Computed values

| Crystal | Symmetry | Case | lab value | Method | Remark | Result |
|---|---|---|---|---|---|---|
| YFe$_{3}$ | R$\bar{3}$m | (0001) biaxial strain, ε = -2% | unstrained YFe3 (PuNi3 type, R-3m): a = 5.133, c = 24.6 Å | PBEsol | - | cell length a 4.882 Å; lattice parameter c 24.18 Å; theoretical density 7.679 g/cm^3; mean distance to the closest neighbouring atom 2.516 Å; shortest Y nearest-neighbour distance 2.819 Å; maximum first-shell bond length around yttrium 3.430 Å |
| RbMgMnF$_{6}$ | Imma | - | - | PBE+U | - | magnetic moment 0.00 Bohr magnetons per atom |
| FeCoB$_{2}$ | Pmn2$_{1}$ | - | - | RPBE | - | magnetic moment 0.27 Bohr magnetons per atom |
| NaCuNiO$_{2}$ | Pnma | - | - | PBE+U | - | cell length a 6.168 Å; b 3.027 Å; lattice parameter c 13.50 Å |
| HYO$_{2}$ | Pmn2$_{1}$ | - | - | optB86b-vdW | - | theoretical lowest direct band-gap energy E$_{dir}$ 5.013 eV |
| WCo$_{2}$ | I4/mmm | - | - | r²SCAN | - | density of states within about 0.2 eV of the Fermi energy 0.726 states/eV per atom; Fermi-surface average of v$_{F}$ 2.764 10⁵ m/s; spin polarization near E$_{F}$ -50.65 %; maximum site-projected spin moment 1.241 μB |
| Zr3Si3N8 | R3 | -0.8% uniaxial strain along [0001] | - | PBE | - | cell volume per atom 12.0 Å³ per atom |
| bcc elemental tantalum | - | - | bulk modulus = 192 GPa (bcc) | PBE | - | K$_{0}$ 195 GPa |
| InGaAsSb | R3m | biaxially strained by +3% in the (10$\bar{1}$0) plane, cell otherwise fixed | - | PBEsol | - | mean distance to the closest neighbouring atom 2.652 Å; shortest Ga nearest-neighbour distance 2.603 Å; maximum first-shell bond length around gallium 2.714 Å |
| Ba$_{3}$Sn$_{2}$ | P4$_{3}$2$_{1}$2 | - | - | r²SCAN | - | cell length a 6.666 Å; lattice parameter c 18.06 Å; theoretical density 5.375 g/cm^3; mean distance to the closest neighbouring atom 3.336 Å; shortest Sn nearest-neighbour distance 2.974 Å; maximum first-shell bond length around tin 2.974 Å |
| monoclinic hafnium(IV) oxide | - | -1% [001] uniaxial strain | - | PBEsol | - | total energy per atom referenced to zero strain 0.784 meV/atom; uniaxial stress (tension positive) -1.921 GPa |
| Pt$_{3}$Ni$_{2}$Ge$_{2}$Si$_{3}$ | Cmmm | at a pressure of 16 GPa | - | PBE+D3(BJ) | - | density of states within about 0.2 eV of the Fermi energy 0.425 states/eV per atom |
| TlRbH2 | P4/mmm | - | - | PBEsol | without LO-TO splitting | top zone-centre optical mode 707 1/cm |
| ordered Si$_{0.5}$Ge$_{0.5}$ | P$\bar{6}$m2 | (10$\bar{1}$0) biaxial strain, ε = +0.8% | - | GFN1-xTB (tight binding) | doubtful: the gap is so narrow that the bands may be crossed or inverted | theoretical lowest direct band-gap energy E$_{dir}$ 0.357 eV |
| Ga$_{13}$Ge$_{2}$ | R$\bar{3}$m | - | - | PBE | doubtful | density of states within about 0.4 eV of the Fermi energy 0.259 states/eV per atom |
| Y$_{2}$Sc$_{5}$N$_{7}$ | R$\bar{3}$m | - | - | PBE | - | theoretical band gap 0.00 eV |
| NbSiC$_{2}$ | P3m1 | - | - | RPBE | - | density of states within about 0.4 eV of the Fermi energy 0.410 states/eV per atom |
| alpha-quartz silicon(IV) oxide | P3$_{2}$21 | (0001) biaxial strain, ε = -2% | unstrained SiO2 (P3221): volume = 12.54 Å³/atom (diffraction) | non-SCC DFTB (tight binding) | - | cell volume per atom 11.8 Å³ per atom |
| ordered LiGa$_{0.5}$Al$_{1.5}$ | Pmmm | - | - | PET-OMat-S (machine-learned potential) | - | K$_{0}$ 45 GPa |
| ordered Ta$_{0.5}$Nb$_{0.5}$N | P$\bar{6}$m2 | - | - | PBEsol | - | cell volume per atom 10.6 Å³ per atom |
| Sr$_{2}$RuNbO$_{6}$ | I4/m | (001) biaxial strain, ε = -0.75% | - | PBEsol+D3(BJ)-ATM | - | magnetic moment 0.10 Bohr magnetons per atom |
| TaNbCo6 | P4/mmm | - | - | MACE-MPA-0 (machine-learned potential) | - | formation enthalpy -0.20 eV atom⁻¹ |
| AlNbO$_{4}$ (aluminum orthoniobate) | P$\bar{4}$m2 | - | - | PBE | doubtful: it includes the strain energy of another functional's geometry | formation enthalpy -2.64 eV atom⁻¹ |
| Cu (copper) | - | - | - | LDA | - | density of states within about 0.2 eV of the Fermi energy 0.306 states/eV per atom; Fermi-surface average of v$_{F}$ 10.83 10⁵ m/s |